r2SCAN+rVV10 run on Ra₅MoN₅ (C2/m) finished: mean atomic volume = 27.7 Å3/atom
DFT-r2SCAN run on Lu2Y (R-3m) finished: mean atomic volume = 30.8 Å3/atom
r2SCAN+rVV10 run on Ca₄SbBr₅ (Cmmm) finished: mean atomic volume = 32.3 Å3/atom
DFT-r2SCAN run on Li₃MgGa₂ (C2/m) finished: mean atomic volume = 17.3 Å3/atom
r2SCANh run on PbAl₂O₅ (Cmcm) finished: mean atomic volume = 11.5 Å3/atom
r2SCAN+U run on Cu₄MnTe₄ (I4̄2m) finished: mean atomic volume = 23.6 Å3/atom
DFT-r2SCAN run on Ni₈Si (I4/mmm) finished: mean atomic volume = 10.4 Å3/atom
DFT-r2SCAN run on FeGa₃ (iron trigallide) (P4₂/mnm) finished: mean atomic volume = 15.5 Å3/atom; vs lab value: volume 16.07 Å³/atom (diffraction)
DFT-r2SCAN run on Nb₂VC₂ (R3̄m) finished: mean atomic volume = 12.0 Å3/atom
HSE06+D3 run on Ge2Te3 (C2) finished: mean atomic volume = 31.3 Å3/atom
DFT-r2SCAN run on Sc4Mg3Fe (P4/mmm) finished: mean atomic volume = 21.7 Å3/atom
DFT-r2SCAN run on CaHfIr (P4/nmm) finished: mean atomic volume = 24.4 Å3/atom